First-principles data

PBE0 gives N2 Sc1 Y1 (P4/mmm) a calculated smallest direct gap of 1.711 eV. PBEsol gives Hf1 Mo1 O5 (I4mm) (with the lattice vectors of WMoO$_{5}$) a calculated smallest direct gap of 1.093 eV. HSE06@PBE predicts that 10H-zinc(II) sulfide (-3% axial strain in the [1$\bar{1}$00] direction) has a calculated smallest direct gap of 3.343 eV. In the lab, unstrained ZnS (zinc blende, F-43m) shows a band gap of 3.68 eV (direct, bulk). PBE0@PBE predicts that ordered Rb$_{1.5}$K$_{1.5}$AgO (P$\bar{4}$m2) has a calculated smallest direct gap of 2.205 eV. HSE06@PBE gives berndtite (tin(IV) sulfide) (P$\bar{3}$m1) (biaxial ε$_{∥}$ = +2.4%, (0001) plane) a calculated smallest direct gap of 1.909 eV. Measurements on unstrained SnS2 (P-3m1) find a smallest direct gap of 2.88 eV (optical measurement). HSE06@PBE gives C-type lanthanum(III) oxide (biaxial ε$_{∥}$ = +0.8%, (111) plane) a calculated smallest direct gap of 5.286 eV. As measured, La2O3 (C-form, Ia-3) has an optical gap of 5.6 eV (film, onset of strong absorption, UV absorption edge). GW (G0W0@PBE) predicts that cubic boron arsenide (F$\bar{4}$3m) (biaxial ε$_{∥}$ = -2.4%, (001) plane) has a calculated smallest direct gap of 3.980 eV. In the lab, unstrained BAs (F-43m) shows a smallest direct gap of 4.12 eV (298 K, ellipsometry). HSE06 predicts that a sheet of O4 Pb1 Sn3 has a calculated smallest direct gap of 3.581 eV. GW (G0W0@PBE) predicts that ε-iron monosilicide (P2$_{1}$3) ((111) biaxial strain, ε$_{∥}$ = +2%, ε$_{⊥}$ = 0) (remark: doubtful: the step to a band edge, which was taken from another method's bands, may not hold here) has a calculated smallest direct gap of 0.188 eV. Measurements on unstrained FeSi (cubic FeSi (B20), P213) find a smallest direct gap of 0.07 eV (single crystal, 7 K, spectroscopic ellipsometry). HSE03 predicts that ordered MgSn$_{0.5}$Si$_{0.5}$O$_{3}$ (Cm) has a calculated smallest direct gap of 3.819 eV. HSE06@PBE gives yttrium niobate (P$\bar{4}$m2) (external pressure of 6 GPa) a calculated smallest direct gap of 4.284 eV. In experiments on YNbO4 (C2/c) at ambient pressure, the band gap is 4.1 eV. HSE06@PBE predicts that C1 Ge2 O6 (C222) (with the lattice vectors of Si$_{2}$CO$_{6}$) has a calculated smallest direct gap of 6.009 eV. PBE predicts that α-quartz silicon dioxide (P3$_{1}$21) (biaxial ε$_{∥}$ = -0.5%, (0001) plane) has a calculated smallest direct gap of 5.914 eV. When unstrained SiO2 (P42/mnm) is measured, the optical gap is 8.75 eV (single crystal, 290 K, optical absorption threshold). GW (G0W0@PBE) gives TlBr (F-43m) (on the lattice of TlCl) a calculated smallest direct gap of 4.518 eV. As measured, unstrained TlBr (Pm-3m) has a smallest direct gap of 3.05 eV (optical). LDA predicts that ilmenite sodium antimonate (R$\bar{3}$) (biaxial ε$_{∥}$ = +0.5%, (0001) plane) has a calculated smallest direct gap of 2.703 eV. Experimentally, unstrained NaSbO3 (ilmenite, R-3) has a band gap of 3.6 eV. PBEsol predicts that Ge1 Na2 S4 Sr1 (I$\bar{4}$2m) has a calculated smallest direct gap of 2.453 eV. Experimentally, Ge1 Na2 S4 Sr1 (R3c) has an optical gap of 3.8 eV (at an unstated temperature, from the absorption edge).